Q: What does PBEsol give for tetragonal RbAuO (#139)?
A: The V/N is 23.6 Å3/atom.

Q: What does PET-OMAD-S (machine-learned potential) give for orthorhombic Sc$_{2}$GaN$_{3}$ (#71)?
A: The V/N is 10.6 Å3/atom.

Task: estimate the PBEsol result for Au3In (Pmmn).
Answer: V/N 17.9 Å3/atom
When Au3In (Pmmn) is measured, the volume is 17.98 Å³/atom (diffraction).

Task: estimate the r2SCAN result for tetragonal NaLiH$_{2}$ (#123).
Answer: V/N 11.2 Å3/atom

Task: estimate the PBE result for hexagonal KO (#189).
Answer: V/N 18.9 Å3/atom
In the lab, KO (Cmce) shows a volume of 19.10 Å³/atom (diffraction).

Task: estimate the PBE result for CsCl-type LiAg (#221).
Answer: V/N 16.0 Å3/atom
Measurements on it find a volume of 15.90 Å³/atom (diffraction).

Q: What does r2SCAN give for ferroelectric LiNbO$_{3}$ (#161)?
A: The V/N is 10.8 Å3/atom.
When LiNbO3 (R3c) is measured, the volume is 10.62 Å³/atom (diffraction).

Task: estimate the PET-MAD-S 1.6 (machine-learned potential) result for orthorhombic IrSbS (#31).
Answer: V/N 19.5 Å3/atom
In the lab, IrSbS (Pca21) shows a volume of 18.23 Å³/atom (diffraction).

Task: estimate the PBE result for CuInO2 (R3m).
Answer: V/N 14.3 Å3/atom
Measurements on CuInO2 (R-3m) find a volume of 13.60 Å³/atom (diffraction).

Task: estimate the SevenNet-l3i5 (machine-learned potential) result for cubic LiBeIrCu (#216).
Answer: V/N 11.0 Å3/atom

Task: estimate the PET-OMat-S (machine-learned potential) result for WSi3C4 (P-43m).
Answer: V/N 11.3 Å3/atom

Task: estimate the MACE-MPA-0 (machine-learned potential) result for Si5GeN8 (R-3m).
Answer: V/N 8.7 Å3/atom

Q: What does PBEsol give for trigonal InBPSb (#156)?
A: The V/N is 21.5 Å3/atom.

Q: What does MACE-MPA-0 (machine-learned potential) give for Zn3CdO4 (P-43m)?
A: The V/N is 13.4 Å3/atom.

Task: estimate the AM05 result for monoclinic AlGaO$_{3}$.
Answer: V/N 10.2 Å3/atom

Task: estimate the PET-MAD-S 1.6 (machine-learned potential) result for φ-AgIn$_{2}$.
Answer: V/N 22.5 Å3/atom
Experimentally, it has a volume of 22.17 Å³/atom (diffraction).